DFT results

BaSc2Si3O10 (P21/m)
functional: DFT (r2SCAN)
E_form: -3.39 eV/atom

phi-Mn3Al10, (10-13) slab
functional: DFT (r2SCAN)
E_surf: 1.47 J/m^2

titanium niobium arsenide (TiNbAs) (Pnma, orthorhombic)
functional: DFT (r2SCAN)
theoretical density: 7.16 g/cm3
signed distance to the hull of all other phases (positive above): -12 meV atom⁻¹
cohesive energy: 5.47 eV/atom
DOS at the Fermi level: 0.49 per eV per atom

ZrGa3 intermetallic (I4/mmm, tetragonal)
functional: DFT (r2SCAN)
theoretical density: 7.25 g/cm3
signed distance to the hull of all other phases (positive above): 12 meV atom⁻¹
cohesive energy: 4.06 eV/atom
DOS at the Fermi level: 0.26 per eV per atom

Zr2CdTl intermetallic (Cmmm, orthorhombic)
functional: DFT (r2SCAN)
bulk modulus B: 99 GPa

TiSn2O4 (P42/mbc)
functional: hybrid DFT (HSE06)
calculated band-gap energy: 2.05 eV
lab value: optical gap = 1.5 eV (roughly, the onset of the photovoltage, at an unstated temperature, by surface photovoltage spectroscopy, on a powder)

calcium tin tantalum oxide (Ca7SnTa12O38) (R3, rhombohedral), (12-32) slab
functional: DFT (r2SCAN)
E_surf: 0.89 J/m^2

lanthanum aluminum oxide (LaAl3O6) (C2/c, monoclinic)
functional: hybrid DFT (HSE06)
calculated band-gap energy: 5.74 eV